1. Cu2NiIr3 (space group P4mm, #99): PET-OMat-S (machine-learned potential) volume 13 A^3/atom
2. MoMg2N3 (space group C2/c, #15): AM05 volume 12 A^3/atom
3. H4NiO2Br2 (space group C2/m, #12): PBEsol volume 13 A^3/atom
4. Ba2Bi2O7 (space group C2/m), -1.2% biaxial strain in the (010) plane: PET-MAD-S 1.6 (machine-learned potential) volume 21 A^3/atom
5. PdCo4Fe2 (space group R3m, #160): MACE-MPA-0 (machine-learned potential) volume 12 A^3/atom
6. ordered Cd0.2Mg0.8Se0.6Te0.4 (space group Cm, #8): PBEsol volume 29 A^3/atom
7. AlW8 (space group I4/mmm): PBEsol volume 16 A^3/atom
8. K4Cd4As2BiSb (space group I4mm, #107), (110) biaxial strain, ε = -3.6%: r2SCAN volume 29 A^3/atom
9. ordered Si0.5Ge0.5SbSe3 (space group R-3, #148), R-3-type order, 100% pairs of dissimilar atoms: HSE06+D3 volume 27 A^3/atom
10. B1 PbS, (110) biaxial strain, ε = -0.5%: r2SCAN volume 26 A^3/atom [measured: unstrained PbS (Fm-3m): volume 26.06 Å³/atom (250 K, diffraction)]
11. Lu2SSe2 (space group Immm, #71), +2% strain applied along the [001] axis: r2SCAN volume 26 A^3/atom
12. Heusler InCo2Fe: SevenNet-0 (machine-learned potential) volume 13 A^3/atom [measured: volume 11.67 Å³/atom (diffraction)]
13. Pt2S3Te (space group Pm): r2SCAN+D3(BJ) volume 20 A^3/atom
14. WHf2S2Se4 (space group P3m1, #156), +1.2% strain applied along the [1-100] axis: rev-vdW-DF2 volume 23 A^3/atom
15. Mg2SnSiAs4 (space group I-4), -2% biaxial strain in the (100) plane: PET-MAD-S 1.6 (machine-learned potential) volume 25 A^3/atom
16. GaMn2VO6 (space group R3, #146): r2SCAN volume 10 A^3/atom
17. Ni2Pt5 (space group I4/mmm, #139): HSE06 (remark: doubtful: the cells may be in different spin or electronic states, so their differences needn't come from the stated change) volume 14 A^3/atom
18. In2O (space group Fd-3m, #227): HSE06 volume 60 A^3/atom
19. CoFeNi8 (space group Cmmm, #65): r2SCAN volume 11 A^3/atom
20. DyCd3 (space group I4/mmm, #139), -2.4% strain applied along the [110] axis: PBEsol volume 22 A^3/atom
21. Mn3FeCo2Ni6 (space group Pmm2), -1% biaxial strain in the (001) plane: PBEsol volume 11 A^3/atom
22. triclinic CaGe2O5, (010) biaxial strain, ε = +3%: HSE06 volume 12 A^3/atom [measured: unstrained CaGe2O5 (P-1): volume 11.35 Å³/atom (diffraction)]
23. C2H3N (space group P21/c, #14), 1.5 GPa: HSE06+D3(BJ) volume 9 A^3/atom [measured: C2H3N (P21/c) at ambient pressure: volume 11.06 Å³/atom (201 K, diffraction)]
24. PtTaSe4 (space group P2/m, #10): r2SCAN+D3(BJ) volume 23 A^3/atom